DFT results

Within r2SCAN+rVV10, Ga2NP (space group P3m1) (-3% biaxial strain in the (0001) plane) (remark: doubtful: it includes the strain energy of another functional's geometry) is found to have a strain energy per atom of 3.454 meV/atom.
HfTa2Nb2N5 (space group I4mm, #107) was studied in DFT (PBE), where its electronic density of states near the Fermi level (within about 0.2 eV) equals 0.360 states/eV per atom.
Within hybrid DFT (HSE06), La4PdNiO8 (space group C2/m, #12) (at 1.5 GPa) (remark: not the ground state) is found to have a net spin moment of 0.14 μB per atom.
Pb2TiTaO6 (space group P4/mmm, #123) was studied in DFT (PBE), where its E_f equals -2.17 eV per atom.
Within DFT (PBE), TaNb2C3 (space group R32, #155) is found to have an electronic density of states near the Fermi level (within about 0.2 eV) of 0.805 states/eV per atom.
Ca4BiNbS8 (space group C2/m, #12) was studied in PET-MAD-S 1.6 (machine-learned potential) (remark: without LO-TO splitting), where its highest-frequency Γ mode without LO–TO splitting equals 382 cm^-1.
Within DFT (PBEsol), InSb (space group Immm, #71) is found to have a cell volume per atom of 26.7 Å³ per atom. Experiment gives InSb (F-43m) a volume of 33.85 Å³/atom (diffraction).
Within DFT (PBEsol), TiHf2SiO8 (space group Pm, #6) is found to have a cell volume per atom of 10.7 Å³ per atom.
MgZn3Se4 (space group P3m1, #156) was studied in SevenNet-l3i5 (machine-learned potential), where its Voigt–Reuss–Hill shear modulus equals 18.18 GPa, its Hill-averaged Young's modulus equals 48.84 GPa, its C11 equals 76.54 GPa, its C12 equals 41.62 GPa, its C13 equals 33.88 GPa and its C33 equals 97.32 GPa.
Within AM05, wurtzite GaAs (space group P63mc, #186) (+1.2% strain applied along the [0001] axis) (remark: without LO-TO splitting) is found to have a highest-frequency Γ mode without LO–TO splitting of 266 cm^-1. Experimentally, GaAs (P63mc) has a highest zone-centre phonon of 267 cm⁻¹ (nanostructure, Raman scattering at room temperature).
Within DFT-LDA, In2NP (space group P-6m2, #187) is found to have a cell volume per atom of 20.3 Å³ per atom.
AuHO (space group Aem2, #39) ((100) in-plane biaxial strain of -0.8%) was studied in PBE+D3, where its calculated band gap E_g equals 0.20 eV.
rock-salt NbC (space group Fm-3m, #225) was studied in DFT (PBEsol), where its E_f equals -0.64 eV per atom. In experiments on NbC (Fm-3m), the formation enthalpy is -140.6 kJ/mol (fcc, 298 K).
Within PET-OMat-S+D3(BJ) (machine-learned potential), BN (space group F-43m, #216) is found to have a Voigt–Reuss–Hill shear modulus of 364.7 GPa, a Hill-averaged Young's modulus of 828.0 GPa, a C11 of 760.7 GPa, a C12 of 187.1 GPa, a C44 of 428.3 GPa and a Hill-averaged Poisson ratio of 0.135. In the lab, BN (F-43m) shows a shear modulus of 409 GPa (cubic), a Young's modulus of 850 GPa (cubic, ceramic, 298 K), a C11 of 820 GPa (cubic (c-BN)), a C12 of 190 GPa (cubic, 298 K), a C44 of 480 GPa (cubic) and a Poisson's ratio of 0.12 (cubic).
Within DFT (r2SCAN), Cd2ZnS2Se (space group I-4m2, #119) is found to have a lowest optical-branch frequency at the BZ center (negative for an imaginary mode) of 41.96 cm^-1.
Within PET-MAD-S 1.6 (machine-learned potential), FeSi-type RuGe is found to have a bulk modulus K of 151 GPa.
Within DFT-LDA, ScAlN2 (space group R-3m, #166) ((0001) in-plane biaxial strain of +2%) is found to have a cell volume per atom of 9.9 Å³ per atom.
Within DFT (PBEsol), Na5Cl4Br (space group R-3m, #166) ((0001) in-plane biaxial strain of -2.4%) is found to have a hole effective mass (harmonic mean over directions) of 1.056 m₀, a strain energy per atom of 4.426 meV/atom and a half-trace of the in-plane stress tensor (compression negative) of -1.128 GPa.
B2 RuTa (space group Pm-3m) was studied in PET-OMat-S (machine-learned potential) (remark: doubtful: the cell is unstable against strain in DFT), where its C11 equals 218.1 GPa, its C12 equals 262.6 GPa and its C44 equals 59.55 GPa.
MgZn4O5 (space group R3m, #160) was studied in MACE-MPA-0 (machine-learned potential), where its lowest optical-branch frequency at the BZ center (negative for an imaginary mode) equals 59.02 cm^-1.
Within DFT-LDA, SiSn (space group P63mc, #186) is found to have a Voigt–Reuss–Hill shear modulus of 39.52 GPa, a Hill-averaged Young's modulus of 98.51 GPa, an energy relative to the Pmma phase of 4.68 meV/atom, a Hill-averaged Poisson ratio of 0.246, a H_V (empirical estimate) of 5.967 GPa and a speed of sound (longitudinal, polycrystalline) of 5.042 km/s.
Within DFT (PBEsol), Li2ScTa (space group Pmm2, #25) (-0.75% strain applied along the [100] axis) is found to have a calculated band gap E_g of 0.00 eV.
Within DFT (PBE), SrCaSn2O6 (space group P4/mmm) is found to have a unit-cell edge length a of 4.086 Å, a lattice parameter c of 8.170 Å, a calculated density of 5.614 g/cm3 and a mean nearest-neighbour distance of 2.206 Å.
Within DFT (PBE), RuNi3Si4 (space group Pm) is found to have an E_f of -0.54 eV per atom.
Within DFT (PBE), HfZrO4 (space group P21/m, #11) is found to have a calculated band gap E_g of 4.23 eV.
SrZnSn2O6 (space group R3, #146) was studied in DFT (PBEsol), where its electron effective mass m* equals 0.23 m₀.
Within HSE06@PBE, MgZnO2 (space group Cm, #8) ((001) biaxial strain, ε_∥ = +1.5%, ε_⊥ = 0) is found to have a calculated band gap E_g of 3.58 eV. In the lab, Mg0.5Zn0.5O (alloy) shows a band gap of 4.5 eV (film).
Tl3SbS3 (space group R3m, #160) (+6.75% shear, axes [0001] and [1-100]) was studied in DFT (PBE) (remark: doubtful: the k-points may have missed a band edge, or a crossing of bands), where its calculated band gap E_g equals 1.15 eV. Measurements on unstrained Tl3SbS3 (R3m) find a band gap of 1.48 eV (direct).
Within DFT (PBEsol), tetragonal La4Ni3O10 (+0.5% strain applied along the [001] axis) is found to have a cell volume per atom of 11.7 Å³ per atom. In experiments on unstrained La4Ni3O10 (Cmce), the volume is 12.16 Å³/atom (diffraction).
Nb2CN (space group P-3m1, #164) (8% unlike-species pairs, P-3m1 ordering) was studied in DFT (PBEsol), where its E_f equals -0.95 eV per atom.
Zr4Si3Ge (space group P2/m) was studied in DFT (PBEsol) (remark: doubtful: it includes the strain energy of another functional's geometry), where its E_f equals -0.65 eV per atom.
Within DFT (PBEsol), Pd4GeSi3 (space group Pmc21, #26) (fixed Ni4GeSi3 cell) is found to have a mean nearest-neighbour distance of 2.326 Å and a ⟨d_NN⟩ (Pd site, 10-fold coordination) of 2.489 Å.